First-principles data

AlWMo in Imm2, orthorhombic, at 16 GPa / PBE+rVV10L / cell volume per atom: 15 Å^3/atom
ordered Cd₀.₄Mg₀.₆Se₀.₆Te₀.₄ in R3m, rhombohedral / MACE-MPA-0 (machine-learned potential) / incompressibility: 40 GPa
TiVO₄ in Pc, monoclinic, +1.5% biaxial strain in the (010) plane / PET-OMat-S (machine-learned potential) / cell volume per atom: 11 Å^3/atom
CuPt-type In₀.₅Al₀.₅P, -2.4% biaxial strain in the (0001) plane / PBEsol / hole effective mass mh* harmonically averaged over directions: 0.258 m0 / strain energy per atom: 13.61 meV per atom / mean in-plane stress (negative in compression): -4.071 GPa
sarcopside-type Ni3P2O8 in P21/c / HSE06 / maximum spin magnetic moment on a single atom: 1.757 μ_B
YAlS₃ in Imma, orthorhombic / PBEsol / formation energy: -1.5 eV atom⁻¹
LiInF₂ in P4/mmm, tetragonal / PBE / hole effective mass mh* harmonically averaged over directions: 0.202 m0
ordered Sn₀.₅Ge₀.₄Si₀.₁ in Cm, monoclinic, +3% uniaxial strain along [010] / r2SCAN / cell length a: 14.23 Å / b lattice parameter: 4.435 Å / unit cell dimension c: 10.49 Å / mass density: 5.273 g/cm³ / average nearest-neighbour interatomic distance: 2.555 Å / shortest Sn–X distance (X in the first shell): 2.623 Å
ordered Si₂.₅Sn₀.₅C₂ in R3m, rhombohedral, at 1.5 GPa / GFN1-xTB (tight binding) / theoretical Eg: 0.0 eV
Ba₂LaTaO₆ in R3̄, rhombohedral / r2SCAN / formation energy: -3.4 eV atom⁻¹
CoNi3Si2 in P21/m, +3.6% biaxial strain in the (001) plane / PBEsol / longest Si–X distance (X = first-shell neighbor): 2.879 Å / strain component in the direction normal to (001): -2.998 %
Er4NiBiSb8 in C2/m / PBE / formation energy: -0.6 eV atom⁻¹
SiZr₃O₈ in Pmmm, orthorhombic / r2SCAN / cell volume per atom: 10 Å^3/atom
Ga4AlP5 in Imm2, -3.6% biaxial strain in the (001) plane / revPBE+D3(BJ) / hole effective mass mh* harmonically averaged over directions: 0.245 m0
ScGa3O6 in R3, +1.5% uniaxial strain along [11-20] / PBE / theoretical direct band gap: 3.140 eV
CeLaCo₂Si₂ in P4mm, tetragonal, +1% biaxial strain in the (001) plane / PBEsol / cell length a: 4.023 Å / unit cell dimension c: 6.831 Å / mass density: 6.806 g/cm³ / average nearest-neighbour interatomic distance: 2.531 Å / shortest Co–X distance (X in the first shell): 2.309 Å / longest Co–X distance (X = first-shell neighbor): 2.338 Å
ordered PtGe₀.₂₅Si₀.₇₅ in Pm, monoclinic, +0.8% uniaxial strain along [010] / PBE / DOS within ~0.2 eV of EF: 0.245 states/eV per atom / strain energy per atom: 0.403 meV per atom / applied uniaxial stress (σ > 0 for tension): 0.982 GPa
ordered Sn₀.₅Ge₂.₅N₄ in R3̄m, rhombohedral, at 4 GPa / HSE06@PBE / theoretical Eg: 3.0 eV
InSbSe₂Te in R3m, rhombohedral / LDA / elastic stiffness c33: 43.82 GPa / elastic stiffness c44: 10.15 GPa / Hill-averaged Poisson ratio: 0.338
GeSi7 in P-4m2, -3% biaxial strain in the (001) plane / LDA (remark: without LO-TO splitting) / maximum zone-center phonon frequency (no LO-TO splitting): 534 1/cm
θ-Ni2Si in P63/mmc / WC / DOS within ~0.2 eV of EF: 0.559 states/eV per atom
rutile hafnium oxide in P4₂/mnm, tetragonal, at 12 GPa / PBE / cell length a: 4.762 Å / unit cell dimension c: 3.191 Å / mass density: 9.661 g/cm³ / average nearest-neighbour interatomic distance: 2.052 Å / shortest O–X distance (X in the first shell): 2.052 Å / longest O–X distance (X = first-shell neighbor): 2.068 Å; vs experimental value: HfO2 (phase not stated) at ambient pressure: density = 10.108 g/cm³ (X-ray diffraction)
Ga₄Al₃P₇ in R3m, rhombohedral, -1% biaxial strain in the (0001) plane / AM05 / theoretical direct band gap: 1.841 eV
ordered In₀.₅Al₀.₅N in R3̄m, rhombohedral / PBE (remark: without LO-TO splitting) / maximum zone-center phonon frequency (no LO-TO splitting): 590 1/cm
Au₃In₃Sb₂ in Pmm2, orthorhombic / MACE-MPA-0 (machine-learned potential) / cell volume per atom: 26 Å^3/atom
Hf₂Ti₃B₂C₃ in Cm, monoclinic, -0.5% biaxial strain in the (010) plane / PBE / cell volume per atom: 12 Å^3/atom
PbVCSn in P3m1, trigonal / PBEsol / cell volume per atom: 21 Å^3/atom
niobium dioxide (NbO₂), isolated sheet / PBE / work function φ: 7.0 eV
ordered GaTe₀.₂₅Se₀.₂₅S₀.₅, isolated sheet, +1% biaxial strain in its plane / r2SCAN+D3(BJ) / electron band mass: 0.21 m0
beta-NiZn in Pm3̄m, cubic / PBEsol / cell volume per atom: 12 Å^3/atom; vs experimental value: volume = 12.30 Å³/atom (diffraction)
boron nitride (BN) in P6̄m2, hexagonal, +4.5% biaxial strain in the (0001) plane / r2SCAN+rVV10 (remark: doubtful) / hole effective mass mh* harmonically averaged over directions: 1.013 m0
ordered CrSe₀.₅Te₀.₅ in Pmn2₁, orthorhombic / PBEsol / cell volume per atom: 19 Å^3/atom